DFT results

HSE run on NbIr3 (space group Pm-3m), Na substituting for Ir, 1 in 24 finished: density of states within about 0.4 eV of the Fermi energy = 0.309 states/eV per atom
HSE run on tetragonal Zr5Fe4Co (space group P4/mmm, no. 123), (1 1 0)-oriented surface, 8.8 Å thin film (remark: doubtful: it includes the strain energy of another functional's geometry) finished: surface energy γ = 1.7 J/m2
HSE run on rhombohedral LaScP2 (space group R-3m, no. 166), (11-20)-oriented surface, 11.9 Å thin film (remark: doubtful: it includes the strain energy of another functional's geometry) finished: surface energy γ = 1.3 J/m2
r²SCAN run on Y4RuCu3 (space group P4/mmm), (110) surface, 12.0 Å film finished: density of states within about 0.2 eV of the Fermi energy = 0.823 states/eV per atom
r²SCAN run on Pt5AlSn (space group P4/mmm), neutral Al vacancy, 28-atom cell, from the pure elements finished: energy of formation = 4.6 eV
GGA-PBEsol run on tetragonal Rh5CuAl4 (space group P4/mmm, no. 123) finished: cell volume per atom = 13 Å^3/atom
BEEF-vdW run on hexagonal Sc4InBiN2 (space group P-6m2, no. 187) finished: density of states within about 0.2 eV of the Fermi energy = 0.508 states/eV per atom
r²SCAN+D3(BJ) run on rhombohedral Ba2NH (space group R3m, no. 160), C dopant on a N site (CN), 1-in-7 replacement (remark: doubtful: it includes the strain energy of another functional's geometry) finished: substitutional energy = 3.8 eV
vdW-DF3-opt1 run on orthorhombic Pd3Au2Al (space group Cmmm, no. 65), Zn dopant on a Pd site (ZnPd) (13-fold site), 8.33% Zn substitution finished: density of states within about 0.4 eV of the Fermi energy = 0.297 states/eV per atom
N12 run on K2NaCrF6 (space group Fm-3m) finished: highest spin moment of any atom = 2.752 μ_B
DFT-LDA run on Ti3ZnO (space group Cmcm), neutral Ti vacancy (site 2 of 2), 30-atom cell, from the pure elements (remark: doubtful: it includes the strain energy of another functional's geometry) finished: energy of formation = 2.7 eV
HSE run on Au4Al (space group P213), (001) surface, 10.4 Å film finished: calculated electronic band gap = 0.0 eV [expt.: bulk Au4Al (P213): band gap = 0 eV (a metal, no gap)]
DFT-LDA run on tetragonal LiMgBN2 (space group I-4m2, no. 119), (1 0 0)-oriented surface, 3.8 Å thin film finished: valence band maximum below the vacuum level = 5.0 eV
r²SCAN run on orthorhombic ordered In0.25Ga0.75As (space group Pmm2, no. 25) finished: lattice parameter a = 4.076 Å, b = 8.173 Å, length of lattice vector c = 5.785 Å
SevenNet-l3i5+D3(BJ) (machine-learned potential) run on monoclinic GeSeS (space group Pc, no. 7) finished: ΔE_f = -0.3 eV atom⁻¹
r²SCAN run on orthorhombic Mo8Co5Ir3 (space group Fmm2, no. 42) finished: cell volume per atom = 14 Å^3/atom
GGA-PBEsol run on tetragonal FeCoGa (space group I4mm, no. 107), (1 0 0)-oriented surface, 7.1 Å thin film finished: density of states within about 0.2 eV of the Fermi energy = 0.969 states/eV per atom, near-E_F spin polarization = -57.56 %, highest spin moment of any atom = 2.696 μ_B
optB88-vdW run on orthorhombic Sr2Pd2Al (space group Fdd2, no. 43), (1 0 0)-oriented surface, 10.2 Å thin film finished: density of states within about 0.2 eV of the Fermi energy = 0.697 states/eV per atom
MACE-MPA-0 (machine-learned potential) run on monoclinic GeBiSbTe4 (space group P2, no. 3), neutral antisite Sb on the Bi sublattice (SbBi) (site 1 of 2), 28-atom cell, μ_i = μ_i(pure element) finished: energy of formation = 0.2 eV
HSE run on double perovskite Cs2AgAuCl6 (space group I4/mmm, no. 139), (1 0 0)-oriented surface, 10.8 Å thin film finished: calculated electronic band gap = 2.2 eV
HSEsol run on Ag3VTe4 (space group Pmn21), Ta substituting for V, 1 in 4 finished: calculated max. energy gap near E_F = 0.795 eV, calculated energy separation between the highest filled and lowest empty states = 0.795 eV
GGA-PBEsol run on trigonal SrZn2P2 (space group P-3m1, no. 164), (11-20)-oriented surface, 8.1 Å thin film finished: valence band maximum below the vacuum level = 3.9 eV [expt.: SrZn2P2 (P-3m1): ionisation energy = 5 eV (powder, photoelectron yield spectroscopy)]
MS-B86bl run on Pd3AgCu2 (space group P4/mmm), neutral Ag-on-Cu antisite, 24-atom cell finished: density of states within about 0.4 eV of the Fermi energy = 1.048 states/eV per atom
HSE run on triclinic Ga3Al2BAs6 (space group P1, no. 1), Ge dopant on an Al site (GeAl) (site 1 of 2), 1-in-4 replacement finished: substitutional energy = 2.0 eV
mBEEF run on AlGeTe3, neutral vacancy on the Ge sublattice (VGe) in a sheet, cell size N_atoms = 40 (remark: doubtful) finished: total spin moment m_s of the cell = 1.998 μ_B
GGA-PBEsol run on hexagonal MnAl5 (space group P6322, no. 182), (10-10)-oriented surface, 4.1 Å thin film finished: work function Φ = 4.3 eV
r²SCAN+D3(BJ) run on monoclinic NbCl3Br (space group C2/m, no. 12), neutral Cu interstitial (Cu_i), cell size N_atoms = 30 finished: maximum change in position of a host atom = 0.109 Å
r²SCAN run on Cs4Au2AsSb (space group Amm2), Ge substituting for Sb, 1 in 4 finished: lattice parameter a = 7.040 Å, b = 11.35 Å, length of lattice vector c = 7.876 Å, average distance from the dopant site to its 2 nearest neighbors = 2.492 Å, change in cell volume per atom = -1.058 %
r²SCAN run on monoclinic Ta5W2VC8 (space group Cm, no. 8), neutral vacancy on the C sublattice (v_C) (next to 3 Ta and 3 W), 48-atom cell, μ_i = μ_i(pure element) finished: energy of formation = 0.0 eV
BEEF-vdW run on tetragonal MnCu4S5 (space group I-4, no. 82), (1 0 0)-oriented surface, 8.1 Å thin film finished: density of states within about 0.2 eV of the Fermi energy = 0.362 states/eV per atom, near-E_F spin polarization = 56.35 %, highest spin moment of any atom = 1.454 μ_B
r²SCAN run on tetragonal Ag5Ga4 (space group I4/mmm, no. 139), (1 1 0)-oriented surface, 7.0 Å thin film finished: surface energy γ = 0.5 J/m2
TM run on hexagonal Sc3Zr (space group P63/mmc, no. 194) (remark: doubtful: it includes the strain energy of another functional's geometry) finished: ΔE_f = 0.0 eV atom⁻¹